CsCl-type MnNi
functional: PET-OMat-S (machine-learned potential)
remark: not the ground state
V/N: 12.4 Å3/atom
expt.: volume = 13.23 Å³/atom (diffraction)

tetragonal SrMnSbF in P4/nmm, No. 129
functional: r2SCAN
a-axis lattice constant: 4.325 Å
unit-cell parameter c: 9.480 Å
density: 5.305 g cm⁻³
⟨dNN⟩: 2.631 Å
distance from manganese to the closest atom in its first coordination shell: 2.741 Å
largest Mn–ligand distance in the first coordination shell: 3.058 Å

Pb4Sn2S4TeSe in Amm2, -0.5% biaxial strain in the (001) plane
functional: PBE
largest Se–ligand distance in the first coordination shell: 3.103 Å
ε⊥ (normal to the (001) plane): 0.648 %

coesite (SiO2) in C2/c, -4.5% biaxial strain in the (001) plane
functional: PBEsol
remark: without LO-TO splitting
highest Γ-point phonon frequency: 1293 1/cm
expt.: unstrained SiO2 (P42/mnm): highest zone-centre phonon = 966.2 cm⁻¹ (Raman)

Zr2AgC in P63/mmc
functional: PET-OMat-S (machine-learned potential)
V/N: 17.4 Å3/atom

germanium selenide, two-dimensional structure, under an in-plane biaxial strain of -1.5%
functional: PET-OMAD-S (machine-learned potential)
lowest zone-center optical phonon frequency (negative if imaginary): 72.53 1/cm

PbGe in F-43m
functional: r2SCAN
B0: 42 GPa

defect chalcopyrite cadmium gallium selenide, (001) in-plane biaxial strain of -1.5%, no out-of-plane cell relaxation
functional: PBE
electron effective mass m*: 0.14 m₀
expt.: unstrained CdGa2Se4 (I-4): electron mass = 0.14 m_e (single crystal, 13 K, analysis of measured exciton spectra)

titanium rhenium selenide (TiReSe₄), two-dimensional structure
functional: PBE
density of states within about 0.2 eV of the Fermi energy: 0.400 states/eV per atom

zinc-blende gallium antimonide in F4̄3m, No. 216
functional: rSCAN
Voigt-Reuss-Hill Poisson ratio ν_VRH: 0.202
Vickers hardness (empirical model): 5.563 GPa
isotropic aggregate VP: 4.231 km/s
polycrystalline transverse sound velocity: 2.586 km/s
Debye temperature from elastic constants: 277.2 K
expt.: Poisson's ratio = 0.248 (isotropic average of measured elastic constants), Knoop hardness = 448 kgf/mm² (single crystal), longitudinal speed of sound = 4.3 km/s, transverse speed of sound = 2.52 km/s, Debye temperature = 269 K (from the low-temperature elastic constants, on a single crystal)

alpha-Ta2C in P-3m1, -1% biaxial strain in the (0001) plane
functional: LDA
lowest zone-center optical phonon frequency (negative if imaginary): 133.6 1/cm

Pt2AgCu in Fm-3m
functional: PET-OMat-S (machine-learned potential)
remark: without LO-TO splitting
highest Γ-point phonon frequency: 186 1/cm

TlGa2P3 in I-4m2, on the lattice of TlIn2P3
functional: PET-OMat-S (machine-learned potential)
G_VRH: 30.27 GPa
E_Hill: 65.89 GPa
c11: 69.55 GPa
c12: 0.23 GPa
c13: 11.18 GPa
c33: 55.88 GPa

hexagonal Hf₅CuSn₃ intermetallic in P6₃/mcm, No. 193
functional: PET-OMat-S (machine-learned potential)
ΔEf: -0.39 eV/atom

monoclinic molybdenum platinum nickel silicide (Mo₂Pt₄NiSi₅) in Pm, No. 6
functional: r2SCAN+rVV10
remark: doubtful: it includes the strain energy of another functional's geometry
ΔEf: -0.49 eV/atom

rhombohedral Ti₄C₂Ge in R3m, No. 160
functional: rev-vdW-DF2
V/N: 14.8 Å3/atom